Computed values

Within r2SCAN+rVV10, AgInSn2SiN4 in P21/c is found to have a mass density of 6.46 g/cm³ and an E_coh per atom of 4.31 eV per atom.

Co2Hf2NbN5 in C2/m was studied in r2SCAN, where its mass density equals 9.70 g/cm³, its energy relative to the most stable decomposition products equals 98 meV atom⁻¹ and its E_coh per atom equals 6.32 eV per atom.

Within derived from the RPA on formation and cohesion (on r2SCAN's orbitals), Pd2Sn2S15 in P1 is found to have a RPA formation energy per S atom of -0.28 eV.

CdZn2TeSe2 in Cc was studied in r2SCAN+rVV10, where its K0 equals 57 GPa.

Within r2SCAN, Sr3VSb3 in Cmce (remark: the magnetic order is undecided) is found to have a net spin moment of 0.14 μB per atom.

α-Co in P63/mmc was studied in r2SCAN, where its highest magnetic moment on any atom equals 1.89 Bohr magnetons, its saturation magnetisation μ_0M_s equals 1.92 T, its magnitude of the spin polarization at the Fermi level equals 68 % and its energy by which FM order is favored over the best competing order equals 141 meV per magnetic atom. Measurements on it find an ordered moment of 1.71 μB (powder, for Co) and a saturation magnetisation of 1.759 T (300 K).

CuGa3O6 in C2/m was studied in r2SCAN, where its mass density equals 5.81 g/cm³, its energy relative to the most stable decomposition products equals 99 meV atom⁻¹ and its E_coh per atom equals 4.57 eV per atom.

Within r2SCAN, HfMn3Co4 in Im-3m is found to have a K0 of 181 GPa.

KSrTiRuO6 in F-43m was studied in r2SCAN+U, where its formation energy equals -2.48 eV per atom.

Li3NbO3 in Pmn21 was studied in r2SCAN, where its mean atomic volume equals 9.6 Å³/atom.

SrSb2Te4 in R-3m was studied in r2SCAN, where its formation energy equals -0.61 eV per atom.

Mg5In2S8 in P-3m1 was studied in r2SCAN+rVV10, where its net spin moment equals 0.00 μB per atom.

Within r2SCAN, Pt2O3 in Cmmm is found to have a mass density of 12.22 g/cm³, an energy relative to the most stable decomposition products of 170 meV atom⁻¹, an E_coh per atom of 4.40 eV per atom and a total DOS at the Fermi energy of 0.53 per eV per atom.

Within r2SCAN, the (210) surface of HoRuB2 in Pnma is found to have a vacuum work function of 3.99 eV.

Fe2Ga2VO8 in P21/m was studied in r2SCAN+U, where its mean atomic volume equals 11.3 Å³/atom.

Within r2SCAN+U, Sr2ZnCoO4 in P3121 is found to have a net spin moment of 0.00 μB per atom.

ZnHfWO6 in P-421m was studied in r2SCANh, where its mean atomic volume equals 11.5 Å³/atom.

Y4CoSi2 in Cm was studied in r2SCAN, where its mean atomic volume equals 23.5 Å³/atom.

WRe3N in P63mc was studied in r2SCAN, where its net spin moment equals 0.00 μB per atom.

PuNi3-type PrNi3 was studied in r2SCAN, where its formation energy equals -0.24 eV per atom.

D022 TaPt3 was studied in r2SCAN, where its mean atomic volume equals 15.6 Å³/atom. In the lab, TaPt3 (Pmmn) shows a volume of 15.39 Å³/atom (diffraction).

FeO2 in P42/mnm was studied in r2SCAN, where its mass density equals 4.94 g/cm³, its energy relative to the most stable decomposition products equals -11 meV atom⁻¹ and its E_coh per atom equals 4.87 eV per atom.

Within r2SCAN+rVV10, AgCo2InTe6 in R-3m is found to have a formation energy of -0.10 eV per atom.

Within r2SCAN+rVV10, Zn2AuSbO6 in P21/c is found to have a mass density of 6.85 g/cm³, an energy relative to the most stable decomposition products of 132 meV atom⁻¹ and an E_coh per atom of 3.89 eV per atom.